| Formula | Symmetry | System | experiment | Theory | Remark | Result |
|---|---|---|---|---|---|---|
| LiC | Immm | - | volume 11.99 Å³/atom (diffraction) | DFT (PBEsol) | - | average volume per atom 11 Å^3/atom |
| NaMgBi | P4/nmm | - | - | r2SCAN meta-GGA | - | m_e* 0.07 m₀ |
| K2SeBr6 | Fm-3m | -2% uniaxial strain along [111] | - | r2SCAN meta-GGA | doubtful | m_e* 0.35 m₀ |
| zincblende aluminum nitride | - | +2% uniaxial strain along [001], other dimensions held | - | r2SCAN meta-GGA | - | strain energy per atom 3.994 meV/atom; longitudinal stress in uniaxial tension (+) or compression (−) 6.114 GPa |
| hafnium silicate | Cmmm | -1.2% biaxial strain in the (100) plane | unstrained HfSiO4 (phase not stated): electronic permittivity 3.8 | DFT (PBE) | - | lowest zone-centre optic mode frequency (negative when imaginary) 144.3 cm^-1; orientationally averaged electronic relative permittivity ε_r,∞ 4.286; long-wavelength index of refraction (isotropic average) 2.070 |
| NbVBa2O6 | P4/mmm | - | - | DFT (PBE) | doubtful: it includes the strain energy of another functional's geometry | heat of formation -2.8 eV/atom |
| Sn3Cu | C2/m | at 2 GPa | - | DFT-LDA | - | average volume per atom 22 Å^3/atom |
| tetragonal tungsten(VI) oxide | P4/ncc | - | WO3 (P21/c): electron mass 0.9 m_e (298 K, approximate value) | r2SCAN meta-GGA | doubtful | m_e* 0.30 m₀ |